Computed values

* monoclinic PdCl2 (palladium(II) chloride) (space group C2/c): rev-vdW-DF2 volume 23.4 Å³ per atom; vs measured: PdCl2 (Pnnm): volume = 23.33 Å³/atom (diffraction)
* PtAs2 (space group C2/c): DFT (PBEsol) volume 19.6 Å³ per atom; vs measured: PtAs2 (Pa-3): volume = 17.70 Å³/atom (diffraction)
* rhombohedral Ag2TaNbO6 (space group R-3), 1 + 1 superlattice: MACE-MPA-0 (machine-learned potential) volume 12.6 Å³ per atom
* WCrN2 (space group Pmma): DFT (PBE) (remark: doubtful) volume 9.3 Å³ per atom
* RuPd (space group P-3m1), 3 + 3 superlattice: PET-OMAD-S (machine-learned potential) volume 13.9 Å³ per atom
* cubic Ag2O (silver oxide) (space group Fm-3m): PBE+D3 volume 15.6 Å³ per atom; vs measured: Ag2O (Pn-3m): volume = 17.98 Å³/atom (diffraction)
* trigonal InGaSb2 (space group P3m1): PET-OMat-S (machine-learned potential) volume 33.4 Å³ per atom
* orthorhombic SrPbBiTaO6 (space group Amm2), 2 + 2 superlattice: DFT (PBEsol) volume 16.5 Å³ per atom
* trigonal ZrSnS2Se2 (space group P3m1): rev-vdW-DF2 volume 24.6 Å³ per atom